First-principles data

Within r²SCAN, Mn2CoSi [No. 129] is found to have a formation energy of -0.34 eV/atom. ε-titanium monoxide was studied in r2SCAN+U, where its density equals 5.06 g/cc and its DOS at the Fermi level equals 0.101 per eV per atom. Experimentally, TiO (rock salt, Fm-3m) has a density of 4888 kg/m³. Within r2SCAN+rVV10, AgZn2GaS4 [No. 31] is found to have a formation energy of -0.79 eV/atom. AlVMoO4 [Imma] was studied in r2SCAN+U, where its magnetic moment per atom equals 0.00 Bohr magnetons per atom. Within r²SCAN, CoNi2Ge2 [C2/c] is found to have a magnetic moment per atom of 0.00 Bohr magnetons per atom. InSb [Pnnm] was studied in r2SCAN+rVV10, where its formation energy equals -0.14 eV/atom. In experiments on InSb (F-43m), the formation enthalpy is -30.5 kJ/mol (298.15 K). Within r2SCAN+U, manganese(II) oxide (MnO) [No. 136] is found to have a volume of 13.9 Å^3/atom. Measurements on MnO (Fm-3m) find a volume of 10.98 Å³/atom (diffraction). LiCa6NiMn2O12 [No. 155] was studied in r²SCAN, where its formation energy equals -2.64 eV/atom. ErFe4Si2 [No. 58] was studied in r²SCAN (remark: 4f moments left out; the magnetic order is undecided), where its maximum on-site magnetic moment equals 2.54 Bohr magnetons, its μ0M equals 1.08 T, its abs((N_↑ − N_↓)/(N_↑ + N_↓)) at EF equals 32 % and its energy by which FM order is favored over the best competing order equals 2 meV per magnetic atom. Within r²SCAN, Co6Ir [No. 166] is found to have a volume of 11.6 Å^3/atom. Within r²SCAN, Ba2CuZrN3 [Cmme] is found to have a calculated band-gap energy of 0.49 eV. PbIn2Te4 [P4/nbm] was studied in r2SCAN+rVV10, where its magnetic moment per atom equals 0.00 Bohr magnetons per atom. Within r²SCAN, Ca3Hf2Ge [No. 59] (remark: the magnetic order is undecided) is found to have a magnetic moment per atom of 0.02 Bohr magnetons per atom. NaSrSb [No. 189] was studied in r2SCAN+rVV10, where its bulk modulus B0 equals 33 GPa. ScGaO [No. 2] was studied in r²SCAN, where its volume equals 14.3 Å^3/atom. Within r2SCAN+rVV10, FePdSb4 [No. 14] is found to have a density of 8.02 g/cc, a ΔE vs. competing phases of 96 meV per atom, an atomisation energy per atom of 3.52 eV/atom and a DOS at the Fermi level of 0.34 per eV per atom.